At the HSE12s level, CGa₂Nb₆ (No. 123) shows a computed band gap of 0.00 eV. According to HSE06+BSE, NbO₆ScSr₂ (No. 225) has a binding energy of the lowest direct exciton of 0.521 eV and a refractive index at 589 nm with excitons of 2.275. According to DFT (r2SCAN), Zn3AsI3 (Pm) has a formation energy of -0.65 eV/atom. According to mTASK, A15 iron has a computed band gap of 0.00 eV. Experiment gives Fe (phase not stated) a band gap of 0 eV (a metal, no gap). According to DFT (LDA), V2MoSi (P42/mmc) (remark: doubtful: it includes the strain energy of another functional's geometry) has a formation energy of -0.50 eV/atom. At the DFT (PBEsol) level, O₃Ti (No. 194) shows a density of states within about 0.2 eV of the Fermi level of 0.267 states/eV per atom. At the r2SCAN50 level, orthorhombic cadmium diphosphide (-1.5% axial strain along [010] at fixed cross-section) shows a computed band gap of 4.24 eV. In the lab, unstrained CdP2 (P43212) shows a band gap of 2.06 eV (single crystal, 300 K). At the DFT (LDA) level, Ba₂MgP₂ (No. 36) shows an electron effective mass of 0.45 m_e. According to DFT (r2SCAN), ScTiAl6 (P4/mmm) has a computed band gap of 0.00 eV. According to PET-OMat-S (machine-learned potential), Ru2Cu2Co (Immm) has a lowest optical phonon at the zone centre (negative if imaginary) of 106.6 cm⁻¹. According to B3PW91, Be₃HgTe₄ (No. 215) has a computed band gap of 2.15 eV. At the DFT (PBEsol) level, bixbyite indium oxide ((001) plane strained biaxially by -1.2%) (remark: doubtful) shows a mean electronic relative permittivity of 4.859 and a long-wavelength refractive index (mean over directions) of 2.204. In experiments on unstrained In2O3 (Ia-3), the electronic permittivity is 4.08 (single crystal). In experiments on unstrained In2O3 (cubic, Tl2O3 type, Ia-3), the refractive index is 2.08 (at 589.3 nm).